With evGW0@r²SCAN, we obtain for a neutral oxygen vacancy (V_{O}) in trigonal PbSrTeO6 in No. 149 (supercell of 27 atoms) a calculated max. energy gap near EF of 3.811 eV and a calculated electronic gap between occupied and empty levels of 3.811 eV.

Calculations on substitutional silicon on the carbon site (Si_{C}) in monoclinic SrCF in No. 12 (sublattice concentration 1/8) with DFT-HSE06 yield a calculated max. energy gap near EF of 3.191 eV and a calculated electronic gap between occupied and empty levels of 3.191 eV.

Calculations on monoclinic Sn2OF2 in No. 12 with DFT-HSE06 yield a calculated max. energy gap near EF of 3.150 eV and a calculated electronic gap between occupied and empty levels of 3.150 eV.

Calculations on In6GaPAs6 in Cm with DFT-HSE06 yield a calculated max. energy gap near EF of 0.340 eV and a calculated electronic gap between occupied and empty levels of 0.340 eV.

Calculations on Ir substituting for Mg in rock-salt MgSe in Fm-3m (1 in 16) with optB88-vdW yield a calculated max. energy gap near EF of 1.168 eV and a calculated electronic gap between occupied and empty levels of 0.000 eV. Experimentally, undoped MgSe (zinc blende, F-43m) has a band gap of 4.05 eV (300 K).

With DFT-HSE06, we obtain for tetragonal MnRb2Br4 in No. 139 a calculated max. energy gap near EF of 4.517 eV, a calculated electronic gap between occupied and empty levels of 4.517 eV and a maximum spin magnetic moment on a single atom of 4.630 μ_B.

With r²SCAN0, we obtain for substitutional gadolinium on the silver site (Gd_{Ag}) in tetragonal SnZnAg2S4 in No. 121 (sublattice concentration 1/8) a calculated max. energy gap near EF of 0.882 eV and a calculated electronic gap between occupied and empty levels of 0.000 eV.

With r²SCANh, we obtain for monoclinic Zn2STe in No. 8 a calculated max. energy gap near EF of 1.277 eV and a calculated electronic gap between occupied and empty levels of 1.277 eV. When ZnS0.5Te0.5 (alloy) is measured, the band gap is 2.36 eV.

Calculations on the neutral barium self-interstitial (Ba_{i}) in monoclinic PtBa6S5 in No. 12 (supercell of 36 atoms) with DFT-PBEsol yield a calculated max. energy gap near EF of 2.178 eV and a calculated electronic gap between occupied and empty levels of 0.000 eV.

With DFT-PBEsol, we obtain for a neutral Mg-on-Mn antisite (site 1 of 2) in MgMn2P2O8F2 in P1 (30-atom cell) (remark: doubtful) a calculated max. energy gap near EF of 0.517 eV.

Calculations on the neutral lithium interstitial (Li_{i}) in orthorhombic V3O7 in No. 59 (supercell of 40 atoms) with HISS (remark: doubtful) yield a calculated max. energy gap near EF of 1.440 eV.

With DFT-PBEsol, we obtain for C substituting for O (next to 3 Al) in MgAl2O4 in Cmcm (1 in 24) (remark: doubtful) a calculated max. energy gap near EF of 2.319 eV.

Calculations on substitutional germanium on the gallium site (Ge_{Ga}) (site 2 of 3) in monoclinic Ga3In5P4As4 in No. 8 (sublattice concentration 1/6) with DFT-HSE06 yield a calculated max. energy gap near EF of 0.315 eV and a calculated electronic gap between occupied and empty levels of 0.000 eV.

Calculations on the neutral lithium interstitial (Li_{i}) in monoclinic ZnCd5S5Se in No. 8 (supercell of 36 atoms) with DFT-r2SCAN yield a calculated max. energy gap near EF of 1.504 eV and a calculated electronic gap between occupied and empty levels of 0.000 eV.

Calculations on Sn substituting for Bi in BiSb5Te9 in P3m1 (1 in 4) with HSE06+D3(BJ) yield a calculated max. energy gap near EF of 0.308 eV and a calculated electronic gap between occupied and empty levels of 0.000 eV.

Calculations on substitutional carbon on the nitrogen site (C_{N}) in monoclinic AlY4SiNO8 in No. 14 (sublattice concentration 1/4) with MVS (remark: doubtful) yield a calculated max. energy gap near EF of 2.280 eV. In the lab, undoped AlY4SiNO8 (P21/c) shows a band gap of 4.56 eV (powder, 295 K, diffuse reflectance).

With DFT-HSE06, we obtain for InGa6P2As5 in Imm2 a calculated max. energy gap near EF of 1.377 eV and a calculated electronic gap between occupied and empty levels of 1.377 eV.

With DFT-r2SCAN, we obtain for a neutral strontium vacancy (V_{Sr}) (site 1 of 2) in monoclinic SnCaSr2Te4 in No. 10 (supercell of 32 atoms) a calculated max. energy gap near EF of 1.748 eV and a calculated electronic gap between occupied and empty levels of 0.000 eV.

With DFT-HSE06, we obtain for monoclinic ZrAg2Rb2Se2Te2 in No. 5 a calculated max. energy gap near EF of 2.430 eV and a calculated electronic gap between occupied and empty levels of 2.430 eV.

With DFT-HSE06, we obtain for substitutional tin on the vanadium site (Sn_{V}) in orthorhombic VAgCs2S4 in No. 70 (16.7% Sn doping) (remark: doubtful: the k-mesh, or the interpolation on it, may be too coarse) a calculated max. energy gap near EF of 2.202 eV.

Calculations on tetragonal MnSrBaO4 in No. 107 with DFT-HSE06 yield a calculated max. energy gap near EF of 2.110 eV, a calculated electronic gap between occupied and empty levels of 2.110 eV and a maximum spin magnetic moment on a single atom of 2.723 μ_B.

Calculations on substitutional arsenic on the nitrogen site (As_{N}) (next to 3 Ga and 1 Mg) in monoclinic SnGa2MgN4 in No. 6 (sublattice concentration 1/16) with DFT-HSE06 yield a calculated max. energy gap near EF of 1.614 eV and a calculated electronic gap between occupied and empty levels of 1.614 eV.

Calculations on SrScAgSSe2 in Cmcm with DFT-HSE06 yield a calculated max. energy gap near EF of 1.789 eV and a calculated electronic gap between occupied and empty levels of 1.789 eV.

With DFT-HSE06, we obtain for a neutral hydrogen vacancy (V_{H}) in tetragonal Ba8Sb4OH2 in No. 139 (supercell of 30 atoms) a calculated max. energy gap near EF of 0.527 eV, a calculated electronic gap between occupied and empty levels of 0.470 eV, a net magnetic moment of the simulation cell (spin only) of 1 μ_B and a maximum spin magnetic moment on a single atom of 0.088 μ_B.